Simulation summary

trigonal AlBNP (P3m1, No. 156), -3% biaxial strain parallel to (0001) by GGA-PBEsol → unit-cell edge length a 3.060 angstrom, cell length c 5.356 angstrom, mass per unit volume 3.164 g/cm^3, average nearest-neighbor distance ⟨d_NN⟩ 1.742 angstrom, d_min(B–first shell) 1.587 angstrom, distance from boron to the furthest atom in its first coordination sphere 1.587 angstrom
triclinic Y6NiI10 (P-1, No. 2), +0.75% axial strain in the [001] direction by GGA-PBEsol → unit-cell edge length a 7.486 angstrom, length of lattice vector b 9.412 angstrom, cell length c 9.508 angstrom, mass per unit volume 5.112 g/cm^3, average nearest-neighbor distance ⟨d_NN⟩ 2.891 angstrom, d_min(Y–first shell) 2.626 angstrom; vs measured: Y6NiI10 (P-1): a = 7.57 Å (single crystal, 293 K, single-crystal X-ray diffraction, on the paper's own axes)